First-principles data

Formula  Space group  Case  Theory  Remark  Result  expt.
weberite-type TaSm3O7  C2221, No. 20  -  DFT-HSE06  4f levels left out  calculated band gap 5.12 eV  -
Li4GaF7  F-43m  -  r²SCAN+rVV10  -  modulus of rigidity 17 GPa; Young's modulus E 48 GPa  -
Zn2Ag13  C2/m, No. 12  -  DFT-r2SCAN  -  ρ 10.07 g cm⁻³; signed distance to the hull of all other phases (positive above) 9 meV per atom; cohesive energy per atom 2.69 eV per atom; electronic density of states at the Fermi level N(EF) 0.27 per eV per atom  -
Sn3Bi2Te6  R-3m, No. 166  -  DFT-HSE06  -  ΔEf -0.27 eV per atom  -
Ta4SiTe4  Pbam, No. 55  -  DFT-r2SCAN  -  cell volume per atom 27.9 Å3/atom  volume 25.67 Å³/atom (diffraction)
CuIrGe24Si32P6  P1, No. 1  -  DFT-r2SCAN  -  net spin moment 0.00 μB per atom  -
CoTaSi  Pnma, No. 62  -  DFT-r2SCAN  −2.52 eV on another face  ΔE_O* (r2SCAN) -1.477 eV  -
Th5AsS4  Immm  -  DFT-PBEsol  -  ρ 9.70 g cm⁻³; signed distance to the hull of all other phases (positive above) 10 meV per atom; electronic density of states at the Fermi level N(EF) 0.65 per eV per atom  -
V3PN  Cmcm  -  DFT-r2SCAN  -  modulus of rigidity 121 GPa; Young's modulus E 312 GPa  -
Y2In  P63/mmc  (11-20) surface  DFT-r2SCAN  -  γ_surf 0.94 J/m2  -
HfDy2O5  Cmcm, No. 63  -  a search for hops corrected in HSE06 (with a learned potential, which alone relaxed some or all structures)  here with no correction for the supercell's size  Em(V_O) along the lowest-barrier path (HSE06) 1.03 eV  -
CuNi4La  P-6m2, No. 187  -  DFT-r2SCAN  -  bulk modulus B 141 GPa  -